First-principles data

## Ga2AlPSb2 (I-4m2, no. 119)
LDA results
remark: without LO-TO splitting
highest zone-center phonon: 295 cm-1

## Ti2NbAl9 (P-3m1, no. 164)
BEEF-vdW results
formation energy: -0.35 eV/atom

## Hf2AlSi2 (Immm, no. 71), biaxially strained by +1.6% in the (010) plane, cell otherwise fixed
vdW-DF3-opt2 results
density of states within about 0.2 eV of the Fermi level: 0.426 states/eV per atom

## Heusler MnFe2Si, -0.8% biaxial strain parallel to (110)
PET-OMat-S (machine-learned potential) results
remark: without LO-TO splitting
highest zone-center phonon: 358 cm-1

## Pt7Ni2 (P-31m, no. 162), +2.4% biaxial strain parallel to (11-20)
PBEsol results
lowest optical phonon at the zone centre (negative if imaginary): 57.74 cm⁻¹

## Zn2ZrTiO6 (R3, no. 146)
rigid-ion Morse (force field) results
lowest optical phonon at the zone centre (negative if imaginary): 126.2 cm⁻¹

## TaGaP (P4/nmm, no. 129)
PBEsol results
volume: 15.5 Å³/atom

## Pt3Cu2Ga (P2/m, no. 10)
r2SCAN results
calculated band gap: 0.00 eV

## MgZnSSe (P-4m2, no. 115)
r2SCAN results
volume: 22.7 Å³/atom

## TiAu2Ga (P6_3/mmc, no. 194), lattice fixed to that of TiPt2Ga
PBEsol results
density of states within about 0.2 eV of the Fermi level: 0.679 states/eV per atom

## FrKCl2 (R-3m, no. 166)
HSE06 results
calculated smallest direct gap: 5.763 eV

## Y3CuAl3Ge2 (P-62m, no. 189)
PBEsol results
volume: 19.2 Å³/atom

## Mg2Zn3Se4Te (R3m, no. 160)
r2SCAN+rVV10 results
hole mass (harmonic mean over directions): 0.461 m_e

## ScPd2Ga (P4/mmm, no. 123)
PBEsol results
bulk modulus: 141 GPa

## WC-type ZrSe
HISS results
calculated band gap: 0.00 eV

## BaGeSb (P-6m2), on the lattice of BaGeAs
MS2 results
density of states within about 0.2 eV of the Fermi level: 0.495 states/eV per atom

## K6Hg3O (C2/m, no. 12), at a pressure of 2 GPa
LDA (VWN) results
density of states within about 0.2 eV of the Fermi level: 0.520 states/eV per atom

## AuPt2Zn (I-4m2), -3% biaxial strain in the (001) plane, other dimensions held
r2SCAN results
remark: without LO-TO splitting
highest zone-center phonon: 202 cm-1

## CaMg2Ag2 (I4/mmm)
N12 results
remark: without LO-TO splitting
highest zone-center phonon: 278 cm-1

## η-Mn3N2 (I4/mmm), -1.5% biaxial strain in the (001) plane
PET-OMat-S (machine-learned potential) results
highest zone-centre vibration of the computed cell: 552.1 cm⁻¹
energy relative to the unstrained cell: 4.994 meV/atom
mean in-plane stress, positive in tension: -6.018 GPa

## Tl2CdF4 (I4/mmm, no. 139), lattice fixed to that of Tl2ZnF4
r2SCAN results
remark: without LO-TO splitting
highest zone-center phonon: 657 cm-1

## α-cristobalite silica, +1% biaxial strain parallel to (110)
PET-MAD-S 1.6 (machine-learned potential) results
volume: 14.7 Å³/atom
expt.: unstrained SiO2 (P41212): volume 14.27 Å³/atom (diffraction)

## YScAlN3 (C2/m, no. 12)
PBEsol results
remark: doubtful: the gap is so narrow that the bands may be inverted
electron effective mass: 0.27 m_e

## ScIn2N3 (Cmc21)
LDA results
remark: doubtful: it includes the strain energy of another functional's geometry
formation energy: -0.76 eV/atom

## W4Mo3 (R3m, no. 160)
LDA results
calculated band gap: 0.00 eV

## Pb4Sb2O (I4/mmm, no. 139)
MACE-MPA-0 (machine-learned potential) results
formation energy: -0.27 eV/atom

## InGaAlSb3 (P3m1, no. 156)
mBJ results
hole mass (harmonic mean over directions): 0.127 m_e

## monoclinic copper germanium sulfide, +1.6% uniaxial strain parallel to [001]
HSE06 results
calculated band gap: 1.17 eV
expt.: unstrained Cu2GeS3 (Cc): band gap 1.59 eV (exciton photoluminescence)

## Li3TaTe4 (P-43m, no. 215)
PET-OMat-S (machine-learned potential) results
lowest optical phonon at the zone centre (negative if imaginary): 31.07 cm⁻¹

## Al6N5P (P31m, no. 157), +1.2% biaxial strain parallel to (0001)
PET-OMAD-S (machine-learned potential) results
energy relative to the unstrained cell: 3.831 meV/atom
mean in-plane stress, positive in tension: 4.312 GPa

## YTiMoIr2 (I-4m2)
PBEsol results
calculated band gap: 0.00 eV

## Cd5S4Se (R3m, no. 160)
PBEsol results
volume: 25.4 Å³/atom